Crystal	Symmetry	Case	measured	Theory	Remark	Result
rutile GeO2	P42/mnm	neutral H interstitial, 24-atom cell, Ge-rich	-	MS2	doubtful: it includes the strain energy of another functional's geometry	defect formation energy 2.0 eV
CuTe	-	Cl substituting for Te in a sheet, 25% Cl	-	PBEsol	-	electronic DOS in a window of about ±0.4 eV centered on the Fermi energy 0.500 states/eV per atom
NaLi3TiSe4	P-43m	-	-	r2SCAN	-	formation energy per atom -1.4 eV atom⁻¹
Al4BiAs2Sb (11-20) surface	#160	6.4 Å film	-	MACE-MPA-0 (machine-learned potential)	-	specific surface energy 0.4 J/m²
Bi2Sb2As3Br3	Cm	sheet, 2 layers	-	PBE+D3(BJ)	-	electronic DOS in a window of about ±0.2 eV centered on the Fermi energy 0.243 states/eV per atom
BiOBr	#62	-	BiOBr (P4/nmm): optical gap 2.72 eV (powder, Kubelka-Munk plot, indirect (exponent 1/2), UV-vis diffuse reflectance)	LDA	-	computed energy gap 2.6 eV
FeB-type MnB (001) surface	-	4.1 Å film	-	PBEsol	doubtful	net spin moment 0.5 Bohr magnetons per atom
Li2HfF6	P-31m	(11-20) surface, 5.0 Å film	-	PBE	-	nearest-neighbor distance averaged over all atoms 1.939 Å; extent of the slab's atomic coordinates along the surface normal 3.560 Å; separation of the closest pair of atoms 1.883 Å
PtNiGe2	Pmn21	(100) surface, 5.4 Å film	-	r2SCAN	-	nearest-neighbor distance averaged over all atoms 2.369 Å; extent of the slab's atomic coordinates along the surface normal 3.614 Å; separation of the closest pair of atoms 2.298 Å
Hf2CO	#166	-	-	PBEsol	-	a-axis lattice constant 3.230 Å; lattice constant c 15.90 Å
monoclinic KO3Cl	-	-	volume 17.05 Å³/atom (diffraction)	MACE-MPA-0 (machine-learned potential)	-	average volume per atom 19 Å³/atom
MnFeGe2 (100) surface	#4	13.9 Å film	-	PBE	-	WF 4.2 eV
CaS	#166	point defect As_S, under +1.2% of biaxial strain in the (111) plane, 1 in 16	-	PBE	-	energy of substitution 3.4 eV
Hf2Zr2C3N	#166	point defect Bi_Hf, 1 in 8	-	PBEsol	-	electronic DOS in a window of about ±0.4 eV centered on the Fermi energy 0.143 states/eV per atom
TiNbRu2	Fm-3m	(110) surface, 8.8 Å film	-	r2SCAN	-	WF 4.5 eV
ZrSeTe	#156	2D sheet, 3 layers	-	PBE+D3(BJ)	doubtful	WF 4.9 eV
NiAsSe	P213	(001) surface, 11.8 Å film	-	PBE	-	nearest-neighbor distance averaged over all atoms 2.394 Å; extent of the slab's atomic coordinates along the surface normal 10.30 Å; separation of the closest pair of atoms 2.342 Å
ScInGa2O6	#146	point defect Si_In, 1 in 4	-	optB88-vdW	-	computed largest spacing between adjacent energy levels near the Fermi level 2.424 eV; computed HOMO-LUMO gap 0.000 eV
Pb2O3 (010) surface	#63	16.6 Å film	-	PBEsol	-	VBM depth below vacuum 5.3 eV
ZrTiSi2	#31	point defect Ge_Si (next to 2 Si, 4 Ti and 3 Zr), 1 in 16	-	r2SCAN+rVV10	-	electronic DOS in a window of about ±0.4 eV centered on the Fermi energy 0.328 states/eV per atom
Cd2Zn3S4Te	R3m	(11-20) surface, 6.1 Å film	-	PBE	-	nearest-neighbor distance averaged over all atoms 2.391 Å; extent of the slab's atomic coordinates along the surface normal 5.155 Å; separation of the closest pair of atoms 2.278 Å
Sn (001) surface	#225	9.5 Å film	Sn (β (white), I41/amd): work function 4.42 eV (photoelectric)	LDA	doubtful	WF 4.4 eV
W2Mo5	-	(001)-oriented film, about 10 Å thick ({411} on the underlying cubic axes), with Nb for the outermost Mo	-	PBE	-	nearest-neighbor distance averaged over all atoms 2.664 Å; thickness d from the bottommost to the topmost atom 9.517 Å; distance from a substituent to the closest unsubstituted atom of the slab 2.651 Å
Sc3TiN4	Pm-3m	-	-	PBE	doubtful	electronic DOS in a window of about ±0.4 eV centered on the Fermi energy 0.171 states/eV per atom; mixing energy relative to ScN and TiN in the Fm-3m structure 16.30 meV per atom